DFT results

At the DFT-HSE06 level, Cu2SiS3 (P31) shows a calculated energy gap of 2.25 eV. Experimentally, Cu2SiS3 (Cc) has a band gap of 2.56 eV (powder).